Crystal  Symmetry  Case  Functional  Remark  Result  experimental value
Si$_4$SeS$_3$  #2  -  r²SCAN+rVV10  -  G-modulus 25 GPa; tensile modulus 58 GPa  -
1T-CoTe$_2$ (0001)  -  spin-unpolarized  r²SCAN+rVV10  -  work function φ 5.11 eV  -
MgAl$_2$Si$_2$  #164  -  r²SCAN, from the optical spectrum  -  conduction-electron plasma energy 1.99 eV  -
Ce$_2$O$_2$(CN$_2$)  #164  -  DFT-r2SCAN  -  density ρ 5.21 g cm⁻³; decomposition energy (negative if stable) -37 meV atom⁻¹; energy of cohesion 6.68 eV per atom  -
NbCoRu2  Amm2  -  DFT-r2SCAN  -  bulk modulus B$_0$ 240 GPa  -
Sr$_2$LuBiO$_6$  #14  temperature: 300, mass of: Sr, mass: 150.4  Boltzmann equation in the hybrid HSE06, with Sr's mass set to 150.4  -  average κ$_L$ at room temperature (HSE06 BTE, one element's mass modified) 3.71 W/(m K); lattice thermal conductivity along the most conductive direction at room temperature from the Boltzmann transport equation (HSE06, atomic mass of one element changed) 3.87 W/(m K); lattice thermal conductivity along the least conductive direction at room temperature (BTE, HSE06, atomic mass of one element changed) 3.55 W/(m K); lattice thermal conductivity anisotropy ratio κ$_{max}$/κ$_{min}$ at room temperature (BTE, HSE06, one element's mass changed) 1.09; average isotopically pure lattice thermal conductivity at room temperature (BTE, HSE06, atomic mass of one element changed) 3.71 W/(m K); mean relative phonon linewidth at room temperature (BTE, HSE06, one element's mass changed) 3.08 %  -
CsHg$_2$  #74  spin-unpolarized  DFT-r2SCAN  -  atomic volume 38.3 Å³ per atom  -
CuAuS  #57  temperature: 100  DFT-r2SCAN  -  r2SCAN Boltzmann-transport lattice thermal conductivity κ$_l$ along the best-conducting direction at 100 K 4.31 W/(m K); κ$_L$ (avg., isotopically pure, 100 K, r2SCAN-BTE) 2.38 W/(m K); relative weight of four-phonon processes in the scattering of heat-conducting phonons at 100 K (r2SCAN Boltzmann transport) 14.1 %; phonon mean free path at which the normalized cumulative κ$_L$ reaches 0.5 (BTE with r2SCAN, T = 100 K) 12.6 nm; lattice thermal conductivity κ$_a$ at 100 K from r2SCAN BTE calculations 0.81 W/(m K); lattice thermal cond. κ$_{latt}$ ∥ b (T = 100 K, r2SCAN, Boltzmann eq.) 1.82 W/(m K)  -
TaPt$_3$  #59  -  DFT-r2SCAN  -  enthalpy of formation -0.76 eV per atom  -
Sc$_3$MnNi$_8$  #160  -  DFT-r2SCAN  -  calculated bandgap 0.00 eV  -
CuNbO$_3$ (10$\bar{1}$1)  #161  -  r²SCAN+U  -  surface energy γ 0.90 J m-2  -
SmYCo$_4$  #216  -  DFT-r2SCAN  -  atomic volume 15.6 Å³ per atom  -
Cu$_2$NiTeO$_6$  #73  -  r²SCAN+U  -  net spin moment 0.00 μB per atom  -
TlCrP$_2$O$_7$  #14  -  r²SCAN+U  -  G-modulus 48 GPa; tensile modulus 116 GPa  -
Fe$_6$Ge$_2$B  #189  -  DFT-r2SCAN  -  bulk modulus B$_0$ 180 GPa  -
double perovskite Sr$_2$YOsO$_6$  -  -  DFT-r2SCAN  -  net spin moment 0.00 μB per atom  -
Bi$_2$Ge$_3$O$_9$  #176  -  an optimally tuned hybrid (PBE-based)  -  tuned percentage of short-range HF exchange 26.1 %; spread of the WF selected for tuning 0.94 Å²  -
monoclinic CuF2  P21/c  -  Boltzmann equation in the hybrid HSE06  -  HSE06 coherence fraction κ$_C$/(κ$_P$ + κ$_C$) at room temperature 5.05 %; HSE06 average phonon linewidth-to-frequency ratio at room temperature 3.0 %  -
AgCuHgGeTe$_4$ (213)  #82  -  DFT-r2SCAN  -  surface energy γ 0.34 J m-2  -
YF3  P-3c1  -  DFT-r2SCAN  -  net spin moment 0.00 μB per atom  -
GdInO3  P63cm  temperature: 400  Boltzmann equation in PBEsol  without scattering by spins  mean κ$_L$ at 400 K (BTE, PBEsol) 8.31 W/(m K); lattice thermal conductivity along the least conductive direction at 400 K (BTE, PBEsol) 7.97 W/(m K); ratio of κ$_{ph}$ in the most conductive direction to that in the least conductive (400 K, Boltzmann equation, PBEsol) 1.13  -
Ca2V3O8  C2/m  double counting: following, kelvin: 600  PBEsol+DMFT at 600 K, paramagnetic  -  DMFT spectral gap in the paramagnetic state 0.5 eV; largest PM-state long-lived site magnetic moment along one axis calculated with DMFT 0.99 μ_B; largest single-axis instantaneous local moment from dynamical mean-field theory 1.56 μ_B  -
Pr$_3$RuGe$_2$  #62  -  r²SCAN+rVV10  4f moments left out  net spin moment 0.00 μB per atom  -
YInS3  P212121  element: In  r²SCAN, harmonic  -  one-dimensional root-mean-square displacement of indium at 298 K from r2SCAN 0.1007 angstrom  -
Ti$_2$V  #139  -  DFT-r2SCAN  -  density ρ 4.91 g cm⁻³; decomposition energy (negative if stable) 3 meV atom⁻¹; energy of cohesion 4.69 eV per atom; N(E$_F$) 1.43 per eV per atom  -
Ga4SnSb2Te  I-4  -  HSEsol  -  calculated bandgap 0.66 eV  -
211 MAX phase V$_2$AlC  -  -  r²SCAN, Reuss's bound at 300 K  -  r2SCAN Reuss-averaged bulk modulus at room temperature 178.4 GPa  bulk modulus 152 GPa (polycrystal, ultrasonic speeds of sound)
Li$_2$PtO$_2$  #71  -  DFT-r2SCAN  -  calculated direct gap E$_g$^dir 2.47 eV  -
Rb$_2$SiAs$_2$  #72  -  r²SCAN+rVV10  -  enthalpy of formation -0.58 eV per atom  -
B1 SrO  -  -  r²SCAN+rVV10  -  lattice thermal conductivity κ$_a$ at room temperature from r2SCAN BTE calculations 15.69 W/(m K); lattice thermal cond. κ$_{latt}$ ∥ b (T = 300 K, r2SCAN, Boltzmann eq.) 15.69 W/(m K); κ$_L$ along c at room temperature (r2SCAN-BTE) 15.69 W/(m K); phonon mean free path at which the normalized cumulative κ$_L$ reaches 0.5 (BTE with r2SCAN, T = 300 K) 153.0 nm; κ$_L$ (avg., isotopically pure, 300 K, r2SCAN-BTE) 15.75 W/(m K); relative weight of four-phonon processes in the scattering of heat-conducting phonons at room temperature (r2SCAN Boltzmann transport) 12.5 %  thermal conductivity 10 W/(m K) (ceramic, 298 K)
Sc$_4$Ga$_4$O$_{11}$  #1  -  Boltzmann equation in r²SCAN  -  ratio of coherence conductivity κ$_c$ to total lattice thermal conductivity κ$_L$ at room temperature (BTE with the r2SCAN functional) 32.43 %; κ$_L$ anisotropy (max/min) at room temperature from the r²SCAN phonon BTE 1.22; minimum over directions of the lattice thermal conductivity κ$_l$ at room temperature from r2SCAN Boltzmann transport 2.54 W/(m K); average frequency-normalised phonon linewidth at room temperature (Boltzmann transport, r2SCAN) 4.04 %; r2SCAN BTE lattice thermal conductivity at room temperature, averaged over x, y and z 2.85 W/(m K)  -
HfTiZnN  #63  -  DFT-r2SCAN  -  G-modulus 114 GPa; tensile modulus 280 GPa  -